Calculated properties

GW (G0W0 from PBE) predicts that Bi2Te3 (space group R-3m) has a calculated smallest direct gap of 0.461 eV. As measured, Bi2Te3 (R-3m) has a smallest direct gap of 0.18 eV.
hybrid DFT (HSE06) predicts that Lu2InGaO6 (space group P-6m2) has a calculated smallest direct gap of 3.938 eV.
revPBE gives TiO2 (space group P4_2/nmc) (on the lattice of HfO2) a calculated smallest direct gap of 2.163 eV. Experimentally, unstrained TiO2 (anatase, I41/amd) has a smallest direct gap of 3.98 eV (experiment quoted from earlier work).
PBEsol0 gives Li3CuB4C4 (space group P2/m) (+3% uniaxial strain along [001], other dimensions held) a calculated smallest direct gap of 1.519 eV.
PBEsol+D3(BJ) predicts that GaAlSb2 (space group P-4m2) has a calculated smallest direct gap of 0.633 eV.
rev-vdW-DF2 predicts that Pb2ZrSnO6 (space group R3m) has a calculated smallest direct gap of 3.052 eV.
r2SCAN+D3(BJ) gives Mo2SSe2Te (space group P2_1/m) (-1.2% biaxial strain in the (001) plane) a calculated smallest direct gap of 1.341 eV.
HSE06@PBE predicts that Cs5NaSe3 (space group P-62m) has a calculated smallest direct gap of 2.067 eV.
GW (G0W0 from PBE) gives Cs2BrI (space group P4/mmm) a calculated smallest direct gap of 5.845 eV.
HSE06@PBE gives Cs2Tl2I3Cl3 (space group R3m) (+0.5% biaxial strain in the (0001) plane) a calculated smallest direct gap of 1.723 eV.
DFT-PBE predicts that Sc6InN7 (space group Immm) (-1.5% uniaxial strain along [010]) has a calculated smallest direct gap of 0.423 eV.
DFT-PBEsol predicts that a 2D form of InGaSe2 (+4.8% biaxial strain in its plane) has a calculated smallest direct gap of 0.971 eV.
PBE0@PBE predicts that GeSi2N4 (space group P2_1/m) has a calculated smallest direct gap of 5.982 eV.
PBE+D3(BJ) gives Ga4Se3S (space group P3m1) (+1.8% shear strain between [11-20] and [0001]) a calculated smallest direct gap of 0.912 eV.
HSE06@PBE gives a sheet of Ga3P3H2 a calculated smallest direct gap of 2.247 eV.
GW (G0W0 from PBE) predicts that 2H-PbI2 (+1.5% biaxial strain in the (0001) plane) has a calculated smallest direct gap of 3.049 eV. When unstrained PbI2 (P-3m1) is measured, the band gap is 2.3 eV.
hybrid DFT (HSE06) predicts that In2PAs (space group P-4m2) has a calculated smallest direct gap of 0.740 eV.
PBE0@PBE predicts that Zn2In2O5 (space group P6_3/mmc) (+3% biaxial strain in the (0001) plane) has a calculated smallest direct gap of 3.160 eV.
PBE0 predicts that CsCd4P3 (space group R-3m) has a calculated smallest direct gap of 1.233 eV.
DFT-PBEsol predicts that Ga7AlP8 (space group P3m1) has a calculated smallest direct gap of 1.345 eV.
DFT-PBEsol predicts that MgZnO2 (space group P-4m2) (+3.6% shear strain between [100] and [001]) has a calculated smallest direct gap of 1.966 eV. Experimentally, MgZnO2 (alloy, P63mc) has a band gap of 4.5 eV (film).
DFT-PBEsol gives Y3Sc3InN7 (space group R3m) (+1.5% biaxial strain in the (0001) plane) a calculated smallest direct gap of 0.908 eV.
HSE06@PBE gives PbZnSSe (space group P3m1) (-3% uniaxial strain along [0001]) a calculated smallest direct gap of 0.936 eV.
GW (G0W0 from PBE) predicts that Ge2STe (space group Cm) (+2.4% uniaxial strain along [100]) has a calculated smallest direct gap of 0.970 eV.
DFT (LDA) gives γ-Si3N4 (space group Fd-3m) a calculated smallest direct gap of 3.341 eV. When it is measured, the band gap is 4.8 eV (cubic spinel, powder, soft X-ray absorption and emission spectroscopy).
HSE06@PBE predicts that In5Ga3N8 (space group Cmm2) has a calculated smallest direct gap of 1.075 eV.
hybrid DFT (HSE06) gives In4Te2SeS (space group P3m1) (-1% biaxial strain in the (0001) plane) a calculated smallest direct gap of 0.730 eV.
HSE06@PBE gives Ta2O5 (space group Cmmm) a calculated smallest direct gap of 4.560 eV. When Ta2O5 (Amm2) is measured, the band gap is 4.0 eV (powder, diffuse reflectance).
PBE+D3(BJ) predicts that Al2AsBi (space group P-4m2) (remark: doubtful: the gap is so narrow that the bands may be crossed or inverted) has a calculated smallest direct gap of 0.116 eV.
DFT-PBEsol gives LaCuOS (space group P4/nmm) (+1% biaxial strain in the (001) plane) a calculated smallest direct gap of 1.545 eV. Experiment gives unstrained LaCuOS (ZrCuSiAs type, P4/nmm) a band gap of 3.1 eV (direct).
DFT-PBEsol predicts that FeCo2NiB4 (space group Pm) (+2% uniaxial strain along [010]) (remark: doubtful: the gap is so narrow that the bands may be crossed or inverted) has a calculated smallest direct gap of 0.355 eV.
hybrid DFT (HSE06) predicts that AlTaO4 (space group P-4m2) (on the lattice of ScTaO4) has a calculated smallest direct gap of 4.185 eV.